Simulation summary

compound, symmetry, system, lab value, theory, V/N [A^3/atom]
AcS, No. 225, -, -, r2SCAN, 28.4
Na4Y3InO8, C2, -, -, r2SCAN, 13.2
DyRe2SiC, Cmcm, -, -, r2SCAN, 15.4
TiTa3Cu2, No. 99, -, -, r2SCAN, 15.7
LiBaSb, No. 194, -, "volume = 31.22 Å³/atom (293 K, diffraction)", r2SCAN+rVV10, 31.6
CaY2CF4, No. 166, -, -, HSE06, 14.3
NaBaScGe2O7, No. 2, -, -, PBEsol, 14.2
Li2MgGeO4, P4122, -, -, r2SCAN, 8.7
NaLiPtSb, No. 216, -, -, r2SCAN+rVV10, 17.3
NdRu2P2, I4/mmm, -, -, r2SCAN, 16.6
palladium(IV) oxide (PdO2), No. 58, -, -, r2SCAN, 10.4
Li4TaO4F, No. 12, -, -, r2SCAN+rVV10, 8.6
TlZn26S26F, No. 1, -, -, r2SCAN, 19.7
Mg2Zr3As5, No. 12, -, -, r2SCAN, 20.6
SmCoGe2, Cmcm, -, -, r2SCAN, 18.0
Ca2CdBr6, No. 148, -, -, rev-vdW-DF2, 31.1
FeBe3, No. 221, no spin, -, PBE, 8.3
tungsten(IV) selenide (WSe2), No. 190, -, WSe2 (P63/mmc): volume = 20.15 Å³/atom (diffraction), optB86b-vdW, 21.5
ScZrTe6, Pm, -, -, PBE, 31.4
Ca2AsCl, No. 141, -, -, r2SCAN+rVV10, 25.7
CsSbF6, R-3, -, volume = 18.62 Å³/atom (diffraction), r2SCAN+rVV10, 17.1
Zr2Sn2C, No. 166, -, -, PBE, 20.0
Ba4Ac2Al9, No. 166, -, -, r2SCAN, 28.9
lanthanum oxyselenide (La2O2Se), No. 164, -, volume = 20.44 Å³/atom (diffraction), r2SCAN, 20.8
Pd2In3Sn, No. 20, -, -, r2SCAN, 21.3
HfHg, No. 123, -, -, r2SCAN+rVV10, 20.4
gamma-magnesium dihydride, No. 60, -, MgH2 (P42/mnm): volume = 10.27 Å³/atom (diffraction), r2SCAN, 9.9
RhTeCl, Pmmn, -, -, vdW-DF-cx, 23.2
HgZn2F6, No. 60, -, -, r2SCAN+rVV10, 12.3
LaRh3Be, Pm-3m, -, -, r2SCAN, 16.1
Tl2GaAlO4, No. 146, -, -, HSE06, 15.4
Mg2Cu2ZnGe, No. 12, -, -, r2SCAN, 15.2